Calculated properties

Within hybrid DFT (HSE06), LiGaO2 (space group Cm) is found to have a net moment of 0.00 μB per atom.

Within r²SCAN+rVV10, a (010)-oriented surface of alpha-Bi2O3 is found to have a surface energy of 0.48 J/m².

Hg2TeF5 (space group Fmm2) was studied in r²SCAN+rVV10, where its density equals 7.89 g/cm³, its energy above competing phases equals 0 meV/atom, its cohesive energy equals 2.80 eV/atom and its states at Fermi level equals 0.05 per eV per atom.

Ni9In7Ga2 (space group P6/mmm) was studied in DFT (r2SCAN), where its bulk modulus equals 123 GPa.

Within DFT (r2SCAN), CsAsO3 (space group P21/c) is found to have an energy of formation of -1.67 eV per atom.

Pd3BiTe (space group R3) was studied in DFT (r2SCAN), where its energy of formation equals -0.31 eV per atom.

Within DFT (r2SCAN), Zr4N3H (space group Pm-3m) is found to have a shear modulus of 132 GPa and a Young's modulus of 332 GPa.

BiAsO4 (space group I41/a) was studied in DFT (r2SCAN), where its net moment equals 0.00 μB per atom.

Within DFT (r2SCAN), Li2ScAg11B4 (space group P-3m1) is found to have a volume of 14.8 Å³ per atom.

Within hybrid DFT (HSE06), CuMg3O4 (space group P4122) is found to have a frequency of the strongest infrared line in HSE06 of 439 cm⁻¹, a strength of the strongest infrared line in HSE06 of 2726 km/mol per formula unit, a strength per volume of all the infrared lines in HSE06 of 64.27 km/mol per Å³, a share of the strongest infrared line in the strength of all, in HSE06 of 57 % and a highest vibration at Γ, without the longitudinal shift, in HSE06 of 601 cm⁻¹.

LiAlSiS4 (space group Pnma) was studied in DFT (r2SCAN), where its density equals 2.50 g/cm³, its energy above competing phases equals 86 meV/atom and its cohesive energy equals 4.18 eV/atom.

Within DFT (r2SCAN), ScAlCTe (space group Pna21) is found to have a density of 4.37 g/cm³, an energy above competing phases of 348 meV/atom and a cohesive energy of 4.92 eV/atom.

Sc2AlZr2N5 (space group C2/m) was studied in DFT (r2SCAN), where its net moment equals 0.00 μB per atom.

Li2Ca11Si4S14 (space group P-3m1) was studied in hybrid DFT (HSE06), where its calculated least direct gap equals 1.63 eV.

Within DFT (r2SCAN), AgZn2GaSe4 (space group I-42m) is found to have an energy of formation of -0.69 eV per atom.

Within r²SCAN+rVV10, CuCdPt2O6 (space group Cmmm) is found to have a largest atomic moment of 0.56 μB, a magnetisation of 0.00 T and a lead of parallel spins over the best other order of -7 meV per magnetic atom.

KNaTa2O6 (space group R3) was studied in r²SCAN+rVV10, where its net moment equals 0.00 μB per atom.

Within Boltzmann equation in PET-MAD, on a structure that the potential relaxed and DFT didn't, VAsO5 (space group P4/n) (temperature: 300) is found to have a share of the lattice thermal conductivity that is tunnelling between modes at 300 K by the Boltzmann equation in a learned potential of 4.04 %, a share of the heat-carrying phonons' scattering that is by four-phonon collisions at 300 K by the Boltzmann equation in a learned potential of 11.4 %, a free path beyond which half of the heat is carried at 300 K by the Boltzmann equation in a learned potential of 17.6 nm, a lattice thermal conductivity along a at 300 K by the Boltzmann equation in a learned potential of 10.02 W/(m K), a lattice thermal conductivity along b at 300 K by the Boltzmann equation in a learned potential of 10.02 W/(m K) and a lattice thermal conductivity along c at 300 K by the Boltzmann equation in a learned potential of 1.77 W/(m K).

Within Boltzmann equation in the hybrid HSE06, NaNbO2 (space group P63/mmc) (temperature: 300) is found to have a mean lattice thermal conductivity at 300 K by the Boltzmann equation in HSE06 of 31.80 W/(m K), a lattice thermal conductivity in HSE06 at 300 K in the worst direction of 8.41 W/(m K), a ratio of the lattice thermal conductivity in HSE06 at 300 K in the best direction to that in the worst of 5.2, a mean width of the phonons, as a share of their frequency, in HSE06 at 300 K of 0.9 % and a share of the lattice thermal conductivity that is tunnelling between modes at 300 K by the Boltzmann equation in HSE06 of 0.41 %.

Within DFT (r2SCAN), GeSi8C9 (space group Imm2) is found to have a volume of 10.5 Å³ per atom.

Within DFT (r2SCAN), HfNbC2 (space group P63/mmc) is found to have a density of 10.22 g/cm³, an energy above competing phases of 92 meV/atom, a cohesive energy of 7.79 eV/atom and a states at Fermi level of 0.29 per eV per atom.

HfTiN2 (space group R-3m) (spin-orbit: if heavy) was studied in Eliashberg theory (on r²SCAN's linear response, with PBEsol's spin-orbit correction), where its superconducting temperature by isotropic Eliashberg theory in r2SCAN, with any correction for spin-orbit coupling equals 10.6 K, its superconducting temperature by anisotropic Eliashberg theory in r2SCAN, with any correction for spin-orbit coupling equals 11.4 K, its electron-phonon coupling λ in r2SCAN, with any correction for spin-orbit coupling equals 0.80, its logarithmic mean energy of the phonons that couple in r2SCAN, with any correction for spin-orbit coupling equals 26.8 meV, its Sommerfeld coefficient γ in r2SCAN, with any correction for spin-orbit coupling equals 6.57 mJ/(mol K²) and its London penetration depth without defects in r2SCAN, with any correction for spin-orbit coupling equals 38 nm.

A (3-1-22)-oriented surface of Na6LiSc14As7S14 (space group P-3) was studied in r²SCAN+rVV10, where its ionization potential equals 4.48 eV.

BaCu2O (space group P4/nmm) was studied in DFT (r2SCAN), where its energy of formation equals -1.13 eV per atom.

Cs4Hf3O7(O2) (space group P21/m) was studied in DFT (r2SCAN), where its density equals 6.43 g/cm³, its energy above competing phases equals 96 meV/atom and its cohesive energy equals 5.62 eV/atom.

LiAlGe2Si5As2 (space group C2/m) was studied in Boltzmann equation in the hybrid HSE06, where its share of the lattice thermal conductivity that is tunnelling between modes at 300 K by the Boltzmann equation in HSE06 equals 1.79 %, its ratio of the lattice thermal conductivity in HSE06 at 300 K in the best direction to that in the worst equals 5.9, its lattice thermal conductivity in HSE06 at 300 K in the worst direction equals 3.29 W/(m K), its mean width of the phonons, as a share of their frequency, in HSE06 at 300 K equals 1.0 % and its mean lattice thermal conductivity at 300 K by the Boltzmann equation in HSE06 equals 13.79 W/(m K).

Within DFT (r2SCAN), LaAl2N3 (space group Cmc21) is found to have a largest coupling of a longitudinal thickness vibration of 3.2 %, a largest longitudinal piezoelectric strain coefficient of 7.2 pC/N, a largest longitudinal piezoelectric stress coefficient of 1.21 C/m², a largest transverse coefficient e31,f of a clamped film of 1.27 C/m², a largest longitudinal piezoelectric voltage coefficient of 38.8 mV m/N and a largest harvesting figure e31,f²/ε of 9.2 GPa.

Within r²SCAN+U, CoAl(BO3)2 (space group P2/c) is found to have a lattice thermal conductivity along a at 300 K by the Boltzmann equation in r2SCAN+U of 41.25 W/(m K), a lattice thermal conductivity along b at 300 K by the Boltzmann equation in r2SCAN+U of 43.55 W/(m K), a lattice thermal conductivity along c at 300 K by the Boltzmann equation in r2SCAN+U of 45.27 W/(m K), a lattice thermal conductivity in its best direction at 300 K by the Boltzmann equation in r2SCAN+U of 47.25 W/(m K), a free path beyond which half of the heat is carried at 300 K by the Boltzmann equation in r2SCAN+U of 76.0 nm and a mean lattice thermal conductivity with one isotope of each element at 300 K by the Boltzmann equation in r2SCAN+U of 44.13 W/(m K).

Within DFT (r2SCAN), ZnGaAsS (space group R3m) is found to have a density of 4.72 g/cm³, an energy above competing phases of 40 meV/atom and a cohesive energy of 3.21 eV/atom.

Ti4ZnB6 (space group Cmmm) was studied in DFT-PBEsol, where its logarithmic mean energy of the phonons that couple equals 47.0 meV and its product of λ and the phonons' mean square energy equals 642 meV².

GaMoF6 (space group R-3) (temperature: 300) was studied in Boltzmann equation in r²SCAN+U+rVV10, where its mean width of the phonons, as a share of their frequency, at 300 K by the Boltzmann equation in r2SCAN+U equals 2.03 % and its share of the lattice thermal conductivity that is tunnelling between modes at 300 K by the Boltzmann equation in r2SCAN+U equals 2.93 %.

InN (space group P42/mnm) was studied in DFT (r2SCAN), where its volume equals 16.3 Å³ per atom. Experimentally, InN (P63mc) has a volume of 15.39 Å³/atom (diffraction).